{"formula": "SiO₂", "sg": "P3₁21, No. 152", "lab value": "SiO2 (P42/mnm): optical gap 8.75 eV (single crystal, 290 K, optical absorption threshold)", "xc": "HSEsol", "calculated lowest direct bandgap [eV]": 8.051}